Simulation summary

formula	space group	lab value	functional	remark	result
AuAgNi2	P2/m, #10	-	DFT-PBEsol	-	net spin moment 0.18 μB per atom
Ca6Si2O	Fm-3m, #225	-	PBEsol+D3(BJ)	-	calculated band-gap energy 0.21 eV
NaS	R3m	-	DFT-r2SCAN	-	calculated band-gap energy 1.48 eV
GaAl3SiO8	Cm, #8	-	DFT (LDA)	doubtful: it includes the strain energy of another functional's geometry	Al4SiO8–Ga4SiO8 mixing energy (C2/m endmembers as reference) 12.91 meV atom⁻¹
Bi3SbP4S4	P1, #1	-	r2SCAN+D3(BJ)	-	volume 26.5 Å^3/atom
Ga4InAlP2As4	C222, #21	-	HSEsol	-	calculated band-gap energy 1.81 eV
magnesium dioxide (MgO2)	Pa-3, #205	MgO2 (Pa-3): optical gap = 4.41 eV (nanostructure, UV-Vis absorption)	MS2	-	calculated band-gap energy 4.76 eV
SnCd7	Fm-3m, #225	-	rVV10	-	volume 24.1 Å^3/atom